Calculated properties

compound  symmetry  case  functional  remark  result  experiment
orthorhombic Si2CSn  No. 42  -  PBE  -  cell volume per atom 19.0 Å3/atom  -
SiC  Imm2  -  GFN1-xTB (tight binding)  -  cell volume per atom 12.1 Å3/atom  SiC (24-layer polytype, R3m): volume = 10.37 Å³/atom (diffraction)
double perovskite Ba2InSbO6  -  -  r2SCAN  -  theoretical density 7.065 g/cm³; ⟨dNN⟩ 2.196 Å; lattice parameter along the a axis 8.296 Å; Sb-site bond length averaged over the 6 nearest neighbours 1.990 Å  a = 8.269 Å (cubic, doubled cell); Ba2InSbO6 (tetragonal): density = 7.33 g/cm³
RuTi  Pm-3m  on the lattice of RuAl  r2SCAN  -  density of states within about 0.2 eV of the Fermi energy 0.229 states/eV per atom; average electron speed at the Fermi level 8.195 10⁵ m/s; direction-averaged Drude plasma frequency 5.455 eV; directionally averaged resistivity–mean free path product 13.43 10⁻¹⁶ Ω m²  -
rock-salt LiCl  Fm-3m  -  PBE+D3(BJ)  -  cell volume per atom 15.9 Å3/atom  volume = 17.00 Å³/atom (diffraction)
rhombohedral NaYSe2  No. 166  -  HSE06  -  calculated minimum direct band gap 3.745 eV  -
L12 YIn3  -  at 8 GPa  PBE  doubtful  average electron speed at the Fermi level 6.838 10⁵ m/s  -
cubic perovskite CsCdF3  Pm-3m  -  PBEsol  -  Poisson's ratio (Voigt–Reuss–Hill average) 0.318; polycrystalline longitudinal sound velocity 4.148 km/s; polycrystalline transverse sound velocity 2.143 km/s; Debye temperature (elastic) 273.4 K  Poisson's ratio = 0.307 (cubic perovskite, 298 K, Hill average of single-crystal elastic constants, ultrasonic pulse), longitudinal speed of sound = 4.226 km/s (cubic perovskite, 298 K, Hill average of single-crystal elastic constants, ultrasonic pulse), Debye temperature = 284.2 K (perovskite (cubic), 298 K, from elastic constants, from room-temperature elastic constants, Hill average)
GaP  -  -0.8% biaxial strain in the (001) plane  PBE  -  calculated E_gap 1.56 eV  GaP (F-43m): band gap = 2.3 eV (p-type)
LiAlSi  F-43m  -1% biaxial strain in the (110) plane  HSE06  -  calculated E_gap 0.40 eV  -
calcite CaCO3  No. 167  -  r2SCAN  -  lattice parameter along the a axis 5.021 Å; unit-cell edge length c 16.96 Å; theoretical density 2.693 g/cm³; ⟨dNN⟩ 1.506 Å; shortest Ca–neighbor distance in the first coordination shell 2.363 Å; longest Ca bond length in the first coordination shell 2.363 Å  a = 4.985, c = 17.062 Å (calcite, X-ray powder diffraction), density = 2.72 g/cm³ (calcite)
KTaO3  Pm-3m  -  PBEsol  -  Debye temperature (elastic) 606.5 K  Debye temperature = 311 K (single crystal)